{"compound": "Hf₄TiWSi₂O₁₆", "space_group": "P4̄m2", "method": "GGA-PBE", "remark": "doubtful", "density of states within about 0.4 eV of the Fermi energy [states/eV per atom]": 0.241}
{"compound": "HfRu₂IrO₈", "space_group": "C2/m", "system": "+2.4% uniaxial deformation along [100]", "method": "GGA-PBE", "maximum first-shell bond length around iridium [angstrom]": 2.041, "avg. transverse strain εT [%]": -0.964}
{"compound": "LaPd₂Si₃", "space_group": "P6/mmm", "system": "at the lattice parameters of LaPd₂Ga₃", "method": "GGA-PBEsol", "remark": "without LO-TO splitting", "top zone-centre optical mode [cm-1]": 319}
{"compound": "wurtzite zinc(II) oxide", "method": "GGA-PBEsol", "remark": "doubtful", "average ε∞": 5.634, "long-wavelength index of refraction (isotropic average)": 2.374, "measured": "electronic permittivity = 3.7, refractive index = 2.008 (298 K)"}
{"compound": "ZrTiSi₂", "space_group": "Pmmn", "method": "GGA-PBEsol", "V/N [Å³/atom]": 16}
{"compound": "LaYGa₂O₆", "space_group": "P4/mmm", "system": "under 4 GPa", "method": "PBE0@PBE", "calculated bandgap [eV]": 5.5}
{"compound": "Ir2Ni6GeSi7", "space_group": "Pm", "system": "+1% biaxial strain in the (001) plane", "method": "SevenNet-l3i5 (machine-learned potential)", "E_strained − E_unstrained [meV per atom]": 1.561, "mean biaxial stress (tension positive) [GPa]": 1.892}
{"compound": "RuCo₂NiSi₈", "space_group": "P4/mmm", "method": "GGA-PBEsol", "density of states within about 0.4 eV of the Fermi energy [states/eV per atom]": 0.355}
{"compound": "rock-salt zirconium mononitride", "method": "GGA-PBEsol", "density of states within about 0.4 eV of the Fermi energy [states/eV per atom]": 0.317, "Hill shear modulus [GPa]": 162.9, "VRH-averaged elastic modulus E [GPa]": 406.9, "polycrystalline Poisson's ratio ν (Hill average)": 0.249, "longitudinal sound speed in the polycrystalline material [km/s]": 8.116, "isotropic aggregate VS [km/s]": 4.693, "measured": "shear modulus = 159 GPa (NaCl type), Young's modulus = 340 GPa (sound velocity), Poisson's ratio = 0.25"}
{"compound": "Co₃Cu₃Sn₂", "space_group": "Pmm2", "system": "-1.2% uniaxial deformation along [100]", "method": "GGA-PBE", "calculated bandgap [eV]": 0.0}
{"compound": "Mg₂HfGeO₆", "space_group": "R3", "method": "LDA", "ρ [g cm⁻³]": 6.434, "average distance from each atom to its closest neighbor [angstrom]": 1.941, "unit-cell parameter a [angstrom]": 5.093, "length of lattice vector c [angstrom]": 13.64, "average Hf-site bond length (6 nearest neighbors) [angstrom]": 2.071}
{"compound": "tantalum(IV) sulfide", "system": "two-dimensional crystal, biaxial in-plane strain ε = -0.8%", "method": "GGA-PBEsol", "lowest optical-branch frequency at the BZ center (negative for an imaginary mode) [cm-1]": 229.4}
{"compound": "Al2SnO5", "space_group": "Cmcm", "system": "+0.8% biaxial strain in the (001) plane", "method": "GGA-PBEsol", "unit-cell parameter a [angstrom]": 3.682, "b [angstrom]": 9.700, "length of lattice vector c [angstrom]": 9.988, "ρ [g cm⁻³]": 4.705, "average distance from each atom to its closest neighbor [angstrom]": 1.898, "min. Sn–1NN distance [angstrom]": 1.977}
{"compound": "SiGe", "space_group": "P63mc", "system": "+4.5% shear strain between [11-20] and [1-100]", "method": "GFN1-xTB (tight binding)", "E_strained − E_unstrained [meV per atom]": 5.641, "stress in shear [GPa]": 1.776}
{"compound": "SnWO₅", "space_group": "Pmma", "method": "rev-vdW-DF2", "unit-cell parameter a [angstrom]": 3.873, "b [angstrom]": 3.722, "length of lattice vector c [angstrom]": 14.42, "ρ [g cm⁻³]": 6.114, "average distance from each atom to its closest neighbor [angstrom]": 1.903, "min. O–1NN distance [angstrom]": 1.713}
{"compound": "InScN₂", "space_group": "P3m1", "system": "at the lattice parameters of InAlN₂", "method": "GGA-PBE", "calculated bandgap [eV]": 1.8}